We ran LDA on ScBN2 (space group P-6m2) and found that its volume is 12.9 Å³ per atom.

We ran CHGNet 0.3.0 (machine-learned potential) on Fe3TeO6 (space group R3) and found that its lowest optical phonon at the zone centre (negative if imaginary) is 91.47 cm⁻¹.

When InAl2P3 (indium aluminum phosphide) (space group P3m1) is calculated with PBEsol, the theoretical band gap is 1.17 eV.

We ran PBEsol on CdSn4S5 (space group I4/mmm) and found that its formation energy is -0.46 eV per atom.

We ran PET-OMat-S (machine-learned potential) on AgScF4 (space group P4/mmm) (at 8 GPa) and found that its volume is 15.7 Å³ per atom.

We ran r²SCAN on Cs2TiF6 (space group P-3m1) (+2.4% uniaxial strain along [1-100]) and found that its energy relative to the unstrained cell is 0.858 meV/atom and its uniaxial stress, positive in tension is 0.798 GPa.

When a sheet of BiSbSeTe2 (+3% uniaxial strain along a shortest lattice vector, other dimensions held) is calculated with PET-OMat-S (machine-learned potential), the energy relative to the unstrained cell is 4.773 meV/atom and the uniaxial stress, positive in tension is 1.523 N/m.

We ran PBE on Pb6SeTe5 (space group C2/m) (+2.4% biaxial strain in the (100) plane) (remark: doubtful) and found that its hole mass (harmonic mean over directions) is 0.139 m_e.

When AgGaAsCl (space group I212121) is calculated with PBE, the lowest optical phonon at the zone centre (negative if imaginary) is 27.57 cm⁻¹.

As measured, MoN (phase not stated) has a formation enthalpy of -70 kJ/mol, or -0.363 eV/atom. We ran PET-OMAD-S (machine-learned potential) on zinc-blende MoN and found that its formation energy is -0.22 eV per atom.

We ran PBE on CdZn3S2Se2 (space group Cmm2) and found that its lattice constant a is 8.042 Å, its lattice constant b is 8.084 Å, its lattice constant c is 5.702 Å, its density is 4.754 g/cm³, its mean distance to the nearest neighbour is 2.429 Å and its shortest distance from Zn to its first shell of neighbours is 2.383 Å.

We ran GFN1-xTB (tight binding) on PbGeSi4N8 (space group Pm) and found that its mean electron effective mass is 1.55 electron masses.

When GaP (F-43m) is measured, the volume is 20.24 Å³/atom (diffraction). We ran GFN1-xTB (tight binding) on rock-salt GaP (space group Fm-3m) and found that its volume is 18.6 Å³ per atom.

We ran PBE+U on Sr5Ni2BiO10 (strontium nickel bismuth oxide) (space group I4/mmm) and found that its largest spin moment on one atom is 1.370 μB.

We ran LAK on the Ru-Ag compound RuAg2 (space group Fm-3m) and found that its net magnetic moment is 0.70 μB per atom.

When unstrained MgFe2O4 (P4122) is measured, the volume is 9.98 Å³/atom (diffraction). We ran rigid-ion Morse (force field) on MgFe2O4 (space group I41/amd) (+1.6% biaxial strain in the (100) plane) and found that its volume is 10.5 Å³ per atom.